[PET-OMat-S (machine-learned potential)] L12 Ni3Sn, +2.4% uniaxial strain along [001]: volume = 13 Å³/atom; vs experiment: unstrained Ni3Sn (Pm-3m): volume 13.03 Å³/atom (diffraction)
[EAM (force field)] Co4Ni3Ag (P-4m2) (remark: without LO-TO splitting): highest zone-center phonon frequency = 292 cm-1
[r2SCAN] Cr2Co3 (I4/mmm) (remark: doubtful): net magnetic moment = 0.5 μB/atom
[PBEsol] Sc2IrCoGa4 (Amm2): formation energy = -0.7 eV/atom
[r2SCAN] TiNb3Co2Si4 (C2): density = 6.635 g/cm³, mean distance to the nearest neighbour = 2.395 Å, lattice constant a = 6.169 Å, lattice constant b = 7.745 Å, lattice constant c = 6.167 Å, β of the conventional cell = 109.0 °
[rev-vdW-DF2] W2CrTe4Se2 (P3m1), spins alternating (10-10) planes: calculated band gap = 0.0 eV
[LAK] PdPt3Ge8 (Pm-3m) (remark: doubtful): reflectance at 589 nm = 52.34 %, refractive index at 589 nm = 2.890, extinction coefficient at 589 nm = 3.021
[r2SCAN] cubic perovskite BaNbO3 (Pm-3m): density of states within about 0.2 eV of the Fermi level = 0.250 states/eV per atom
[HSE06] BaCoC2O6 (R-3m), spins alternating (10-10) planes: largest spin moment on one atom = 2.715 μB
[LDA] lithium disulfide (P63/mmc), +4.5% biaxial strain in the (0001) plane, other dimensions held (remark: doubtful): hole mass (harmonic mean over directions) = 0.880 m_e
[SCAN+rVV10] PbHfSiO5 (C2/c), -1.5% biaxial strain in the (100) plane: calculated smallest direct gap = 3.900 eV
[PET-OMat-S (machine-learned potential)] WV3C2N2 (P-6m2): formation energy = -0.5 eV/atom
[LAK] hexagonal Mn3Ge (P63/mmc), +0.75% uniaxial strain along [0001]: density of states within about 0.2 eV of the Fermi level = 0.670 states/eV per atom, spin polarisation near the Fermi level = -40.41 %, largest spin moment on one atom = 3.639 μB; vs experiment: unstrained Mn3Ge (D0_19, P63/mmc): ordered moment 2.4 μB (for Mn, 77 K, composition Mn3.4Ge)
[PBEsol] CrPt6Mn (P4/mmm): net magnetic moment = 0.8 μB/atom
[r2SCAN] Y3Ga2Al2N7 (R3m): formation energy = -1.1 eV/atom
[PBEsol] KLiTlAs (R3m): mean electron effective mass = 0.30 m_e